DFT results

Compound & Symmetry & Case & lab value & Functional & Remark & Computed Eg [eV] \\
\hline
GeSi11 & Cm & +1.2% biaxial strain in the (001) plane & - & GGA-PBEsol & - & 0.33 \\
orthorhombic ZrSi4C5 & Imm2 & - & - & GFN1-xTB (tight binding) & - & 1.15 \\
PbO (lead oxide) & - & sheet & - & DFT-LDA & - & 2.69 \\
Ga3TeS2 & - & sheet & - & GGA-PBE & - & 1.67 \\
LiBaGaP2 & I-4m2 & +2% uniaxial strain along [001] & - & WC & - & 0.51 \\
rhombohedral ordered Cd0.2Zn0.8S0.6Se0.4 & R3m & - & - & HSE03 & - & 2.22 \\
InSbCl3I3 & P3 & - & - & GW (G₀W₀@PBE) & - & 3.18 \\
rhombohedral ordered Sc0.5In0.5N & R-3m & uniaxially strained by +3% along [0001] & - & HSEsol+SOC & - & 2.66 \\
orthorhombic Na2ZnSi2O6 & Fdd2 & uniaxially strained by +0.75% along [010] & - & PBE+D4 & - & 3.84 \\
rock-salt YbSe & Fm-3m & +2% biaxial strain in the (001) plane & unstrained YbSe (Fm-3m): band gap 1.45 eV (upper end of a quoted experimental range) & HSE & 4f levels left out & 2.71 \\
trigonal ordered Sn0.25Ge0.75 & P-3m1 & - & - & DFT-LDA & - & 0.00 \\
BaSnS3 & P3m1 & - & - & GGA-PBE & - & 0.00 \\
monoclinic ordered MoSSe0.25Te0.75 & Pm & ε_biax = +0.5% in the (001) plane & - & r²SCAN+D3(BJ) & - & 0.81 \\
hexagonal Ba3SeTe2 & P-6m2 & P-6m2 ordering, 19% unlike pairs & - & GGA-PBEsol & - & 1.55 \\
trigonal YScInN3 (yttrium scandium indium nitride) & P3m1 & ε_biax = -3% in the (0001) plane & - & HSE & - & 1.96 \\
orthorhombic CsPbIClBr & Pmmm & strained +4.5% in shear between [010] and [100] & - & GGA-PBEsol & - & 1.29 \\
rhombohedral LaAlO3 (lanthanum aluminum oxide) & R-3 & at 4.5 gigapascals & LaAlO3 (amorphous) at ambient pressure: band gap 5.6 eV & HSE & - & 5.77 \\
ordered GeS0.25Se0.25Te0.5 & - & sheet & - & GGA-PBE & - & 0.57 \\
cubic CuAlCr4S8 (copper aluminum chromium sulfide) & F-43m & at 12 gigapascals & - & GGA-PBEsol & - & 0.00 \\
forsterite (Mg2SiO4) & Pnma & at 4.5 gigapascals & Mg2SiO4 (forsterite, Pnma) at ambient pressure: band gap 7.8 eV & HSE06@PBE & - & 6.87 \\
trigonal Ba2HfSnTe6 (barium hafnium tin telluride) & P-3m1 & at 3 gigapascals & - & GGA-PBEsol & - & 0.00 \\
monoclinic ordered Hf0.5Ti0.5O2 & C2/m & uniaxially strained by -3% along [010] & Hf0.5Ti0.5O2 (orthorhombic, Pbcn): optical gap 3.42 eV (film, as deposited, indirect allowed transition, XPS Hf:Ti 0.48:0.52, optical absorption) & GGA-PBEsol & - & 2.93 \\
rhombohedral BaZnF4 (barium zinc fluoride) & R-3m & at 15 gigapascals & - & GGA-PBEsol & - & 4.67 \\
AlBN2 & P-62m & at 2 GPa & - & rev-vdW-DF2 & - & 2.25 \\